Calculated properties

crystal  space group  case  method  calculated band gap [eV]  experiment
LaLuS3  P21/m  (100) surface, 6.9 Å film  HSE06@PBE  3.35  -
orthorhombic MgGeN2  Pna21  (010) surface, 6.6 Å film  PBE0@PBE  4.00  MgGeN2 (Pna21): band gap 4.28 eV (film, optical transmittance)
Hf1 Se1 Te1  -  two-dimensional crystal  HSE06  0.36  -
Ba1 O3 Si1  P2_12_12_1, #19  -  r2SCAN  5.44  -